Simulation summary

B<sub>3</sub>N<sub>2</sub>P (Imm2) by SCAN+rVV10 => E<sub>form</sub> -0.66 eV per atom
YAlGa (P-6m2), on the lattice of YAlSi by DFT-r2SCAN (remark: doubtful) => ρ<sub>0</sub> × λ (∥ c) 19.11 10⁻¹⁶ Ω m²
double half-Heusler Ti<sub>2</sub>Ni<sub>2</sub>InSb by HISS => computed electronic band gap 0.54 eV
Ag<sub>2</sub>LiAsSe<sub>4</sub> (I-4) by r2SCAN+D3(BJ) (remark: doubtful) => effective mass of electrons 0.16 m0
Gd<sub>3</sub>Pd<sub>2</sub>Rh<sub>4</sub>In<sub>3</sub> (Imm2) by rev-vdW-DF2+U+SOC => DOS near E<sub>F</sub> (about ±0.4 eV) 0.556 states/eV per atom, largest atomic spin magnetic moment 6.874 μ_B, magnitude of the largest atomic orbital magnetic moment 0.008 μ_B
V<sub>2</sub>Ta (P-3m1) by DFT-r2SCAN => mass per unit volume 10.46 g cm⁻³, mean NN distance 2.650 angstrom, lattice parameter a 4.340 angstrom, c lattice constant 2.753 angstrom, average nearest-neighbor distance at the 8-coordinate Ta site 2.706 angstrom
TiRu<sub>3</sub>RhAl<sub>3</sub> (Amm2) by OFR2 => E<sub>form</sub> -0.83 eV per atom
CaPd<sub>3</sub>B (P4mm) by DFT-HSE06 => DOS near E<sub>F</sub> (about ±0.2 eV) 0.362 states/eV per atom
Li<sub>2</sub>MgHgF<sub>6</sub> (R3), [0001] axis strained uniaxially by +2% by DFT-HSE06 => computed electronic band gap 5.01 eV
1T-NbTe<sub>2</sub>, pressurized to 1 GPa by r2SCAN+D3(BJ) => mean atomic volume 26.2 Å3/atom [lab value: NbTe2 (C2/m) at ambient pressure: volume 26.20 Å³/atom (diffraction)]
SnGe<sub>7</sub> (R3) by DFT-r2SCAN (remark: without LO-TO splitting) => ω<sub>max</sub>(Γ) 256 cm^-1 [lab value: Ge0.875Sn0.125 (alloy, diamond cubic, biaxially strained, Fd-3m): highest zone-centre phonon 291.1 cm⁻¹ (film, 300 K, Raman spectroscopy)]
TaHf<sub>2</sub>AlB<sub>8</sub> (P6/mmm) by DFT-PBEsol (remark: without LO-TO splitting) => ω<sub>max</sub>(Γ) 881 cm^-1
Ba2SeH2 (Fmmm) by DFT-r2SCAN => mass per unit volume 4.852 g cm⁻³, mean NN distance 2.812 angstrom, average bond length from Se to its 20 closest atoms 3.856 angstrom
InGeS (P4/nmm) by DFT-r2SCAN => DOS near E<sub>F</sub> (about ±0.2 eV) 0.336 states/eV per atom
RbNaTeCl<sub>6</sub> (P312) by PET-MAD-S 1.6 (machine-learned potential) => B<sub>0</sub> 12 GPa
TiBiSe<sub>2</sub> (P-6m2) by PET-OMat-S (machine-learned potential) => elastic stiffness c44 13.01 GPa, Poisson's ratio ν<sub>H</sub> in the Hill approximation 0.329, longitudinal sound speed in the polycrystalline material 3.617 km s⁻¹, shear sound speed (polycrystalline) 1.825 km s⁻¹, Θ<sub>D</sub> (elastic) 209.3 K